PrMnCo (Ima2), (001) in-plane biaxial strain of -1.2% by PBE -> largest spin moment on one atom 2.529 μB, energy relative to the unstrained cell 1.526 meV/atom, mean in-plane stress, positive in tension -1.298 GPa
Sb2POCl (P4/nmm) by LDA -> energy of formation -0.78 eV per atom
Al4TiC4 (P-3m1) by SevenNet-l3i5 (machine-learned potential) -> lowest optical phonon at the zone centre (negative if imaginary) 78.18 cm⁻¹
CoPtPd (P3m1) by PBE -> calculated band gap 0.00 eV
TaVO5 (P2_1/m), +1% uniaxial deformation along [100], cell otherwise fixed by PBEsol -> hole mass (harmonic mean over directions) 2.456 m_e, energy relative to the unstrained cell 0.707 meV/atom, uniaxial stress, positive in tension 2.129 GPa
CdZn3Te4 (P3m1) by SevenNet-l3i5+D3(BJ) (machine-learned potential) -> energy of formation -0.37 eV per atom
Pt2CoNi2Al5 (C2/m), -1.6% axial strain in the [010] direction by PBEsol -> lattice constant a 12.91 Å, lattice constant b 4.042 Å, lattice constant c 5.134 Å, density 9.164 g/cm³, mean distance to the nearest neighbour 2.483 Å, shortest distance from Al to its first shell of neighbours 2.456 Å
Ag2FI (R-3m) by PET-MAD-S 1.6 (machine-learned potential) (remark: doubtful: it relaxed to a cell whose proportions differ from the given one's by over 8%) -> energy of formation -0.76 eV per atom
Sc5GaN6 (P-6m2) by r2SCAN -> lowest optical phonon at the zone centre (negative if imaginary) 130.4 cm⁻¹
double perovskite caesium silver indium bromide by PBE+D3(BJ) -> calculated smallest direct gap 0.191 eV [experimental value: optical gap = 2.36 eV (powder, diffuse reflectance)]
yttrium monoaluminate (I4/mcm) by PBEsol -> density 5.449 g/cm³, mean distance to the nearest neighbour 1.961 Å, lattice constant a 5.188 Å, lattice constant c 7.421 Å, shortest distance from Al to another atom 1.855 Å [experimental value: YAlO3 (orthorhombic perovskite, Pnma): density = 5.35 g/cm³]
TiCoSi4 (Amm2) by r2SCAN -> density 4.712 g/cm³, mean distance to the nearest neighbour 2.421 Å, lattice constant a 3.583 Å, lattice constant b 3.473 Å, lattice constant c 12.41 Å, mean distance from the Co site to its 10 nearest neighbours 2.496 Å
Pt2Pd2GeSi (Cm) by r2SCAN -> density of states within about 0.4 eV of the Fermi level 0.316 states/eV per atom
manganese monotelluride (Fm-3m) by PBEsol (remark: not the ground state) -> volume 21.8 Å³ per atom [experimental value: MnTe (P63/mmc): volume = 25.08 Å³/atom (diffraction)]
H2YGaO4 (Pm), -3% biaxial strain in the (001) plane, other dimensions held by HSEsol -> calculated band gap 5.06 eV
PdAuIn8 (C222) by PET-OMAD-S (machine-learned potential) -> lowest optical phonon at the zone centre (negative if imaginary) 29.36 cm⁻¹